yttrium iron garnet (Y3Fe5O12) by DFT-PBEsol -> spin moment per Fe atom 3.43 μ_B [experiment: ordered moment 3.75 μB (garnet, for Fe, octahedral (a) site, polarized neutron diffraction)]
SnGeS3 in P21/c, on the r2SCAN+rVV10 structure by r²SCAN0 -> calculated lowest direct bandgap 3.18 eV [experiment: band gap 2.23 eV]
γ-Ag2WO4, at the r2SCAN geometry by DD-RSH-CAM with spin-orbit coupling -> calculated Eg 4.5 eV [experiment: band gap 3.21 eV (powder, diffuse reflectance)]
orthoferrite SmFeO3 in Pnma by r²SCAN+rVV10 (remark: in its own antiferromagnetic order; 4f moments left out) -> magnetization M 0.0 μ_B/atom [experiment: saturation moment per atom 0.0082 μB (orthoferrite, in a saturating field, weak ferromagnetic moment of canted antiferromagnet)]
antifluorite K2O in Fm-3m by BEEF-vdW -> calculated Eg 1.7 eV
SrMgF4 in P21, #4, at the r2SCAN geometry by G₀W₀@r²SCAN, plus r²SCAN's shift by spin-orbit coupling -> calculated Eg 11.6 eV
anglesite (PbSO4) by r²SCAN0 -> calculated Eg 6.7 eV
MgFe2O4 in Imma, on the r2SCAN+U structure by G₀W₀@r²SCAN with spin-orbit coupling -> calculated Eg 2.2 eV